Calculated properties

Experiment gives unstrained RbGeI3 (Pm-3m) a volume of 43.07 Å³/atom (diffraction). When rhombohedral perovskite rubidium germanium iodide ((10-10) plane strained biaxially by +3%) is calculated with rSCAN, the volume per atom is 46.0 Å3/atom.
Measurements on AgZn (Pm-3m) find a formation enthalpy of -13 kJ/mol. When β′-AgZn (Pm-3m) is calculated with DFT-PBEsol, the E_f is -0.06 eV/atom.
We ran EAM (force field) on WMo (R3) ((10-10) plane strained biaxially by -3.6%) and found that its volume per atom is 15.9 Å3/atom.
We ran DFT (LDA) on Cu2InGaO4 (C2/m) (-2% uniaxial strain along [001]) and found that its theoretical bandgap is 0.55 eV.